crystal	space group	case	theory	remark	result	measured
sodium manganese antimonide (NaMnSb₂)	P4/nmm	-	LDA	doubtful: it relaxed to a cell whose proportions differ from the given one's by over 8%	cell volume per atom 23 Å³/atom	-
barium gallium hafnium oxide (BaGa₂HfO₆)	R3̄	-	LC-ωPBE	-	cell volume per atom 15 Å³/atom	-
Fe-Mn-Co-Pt compound FeMnCo₂Pt₈	P3̄1m	on the lattice of FeMnCo2Ni8	r2SCAN	-	magnetization M 0.9 μB/atom	-
C₁₁H₂₄Cl₆Ga₂Te₂	P1̄	-	rVV10	-	formation enthalpy -0.4 eV per atom	-
tin platinum sulfide (SnPt₄S₁₀)	C2/m	at 1.5 GPa	r2SCAN+D3(BJ)	-	a 21.11 Å; lattice parameter b 3.565 Å; c 8.051 Å; density 7.149 g cm⁻³; average nearest-neighbour interatomic distance 2.393 Å; shortest bond length from S to its first coordination sphere 2.379 Å	-
titanium dioxide	P6₂22	started as P3221	LDA	-	ΔE relative to P63/mmc -5.14 meV/atom	-
silicon	C2/m	+3.6% biaxial strain in the (010) plane, other dimensions held	GW (G0W0@PBE)	-	calculated energy band gap 1.1 eV	unstrained Si (Fd-3m): band gap 1.1 eV (bulk)
C₃H₉Br₂IS	C2/c	-	PBEsol0	-	calculated smallest valence-to-conduction band gap at the same k-point 4.093 eV	-
magnesium mercury zinc telluride (Mg₃HgZnTe₅)	R3m	-	r2SCAN	-	effective mass of electrons 0.12 mₑ	-
niobium molybdenum rhenium selenide (Nb₂MoReSe₈)	P3m1	-	LDA	doubtful: it includes the strain energy of another functional's geometry	formation enthalpy -0.6 eV per atom	-
Mn-Fe-Pd-Ni compound Mn₂Fe₂PdNi₃	C2/m	-	SOGGA	doubtful: it includes the strain energy of another functional's geometry	formation enthalpy 0.0 eV per atom	-
Hg₃Zn₃Se₅Te	P3m1	-	SevenNet-0 (machine-learned potential)	-	GH 13.37 GPa; E_Hill 36.50 GPa; C11 62.89 GPa; C12 38.30 GPa; C13 31.38 GPa; C33 77.53 GPa	-
Y2Ag	P-62m	at 1 GPa	PBEsol	-	N(E) within ~0.2 eV of EF 0.789 states/eV per atom	-
Mn2SiGe	P21	-1.6% biaxial strain in the (001) plane	PBEsol	-	maximum first-shell bond length around germanium 2.857 Å; strain along the (001) plane normal 1.044 %	-
C₁₂H₉NOS₂	P2₁/c	-	rVV10	doubtful: the cell isn't fully relaxed	cell volume per atom 11 Å³/atom	volume 11.04 Å³/atom (100 K, diffraction)
stannite Cu₂HgSnSe₄	-	-2% biaxial strain in the (001) plane	PBEsol	-	589 nm reflectivity 32.38 %; 589 nm refractive index 3.061; extinction coefficient at 589 nm 1.272; 193 nm refractive index 1.812; extinction coefficient at 193 nm 1.966	-